DFT results

GaAl5As6 (Pmm2), at 0.5 GPa by DFT-PBEsol → mean atomic volume 22.7 A^3/atom
ordered HfGa<sub>0.5</sub>Al<sub>1.5</sub> (#166) by HSE03 → mean atomic volume 17.1 A^3/atom
TaW<sub>3</sub>S<sub>5</sub>Se<sub>3</sub> (#8), -2% biaxial strain in the (100) plane by rev-vdW-DF2 → mean atomic volume 18.6 A^3/atom
rock-salt yttrium monoselenide (#225) by DFT (r2SCAN) → mean atomic volume 23.9 A^3/atom; vs measured: volume = 23.76 Å³/atom (diffraction)
Co4NiCu5 (Cm), -1.2% biaxial strain in the (100) plane by EAM (force field) → mean atomic volume 11.3 A^3/atom
LiAuBr<sub>2</sub> (#166) by hybrid DFT (HSE06) → mean atomic volume 27.5 A^3/atom
In3TeSeS2 (P1) by DFT-PBEsol → mean atomic volume 24.6 A^3/atom
Ga4Al4AsPSb6 (Cm), at 3 GPa by DFT (r2SCAN) → mean atomic volume 26.1 A^3/atom
GeFe2O4 (Fd-3m), -1% biaxial strain in the (111) plane by DFT (r2SCAN) → mean atomic volume 10.5 A^3/atom; vs measured: unstrained GeFe2O4 (Fd-3m): volume = 10.63 Å³/atom (diffraction)
Nb<sub>2</sub>Pd<sub>3</sub>Pt<sub>3</sub> (#47) by SevenNet-0 (machine-learned potential) → mean atomic volume 15.9 A^3/atom
Ti3Te4 (R-3), -1% biaxial strain in the (0001) plane by PET-OMat-S (machine-learned potential) → mean atomic volume 28.5 A^3/atom
IAtCl<sub>2</sub> (#2), at 1 GPa by PET-MAD-S 1.6+D3(BJ) (machine-learned potential) → mean atomic volume 32.1 A^3/atom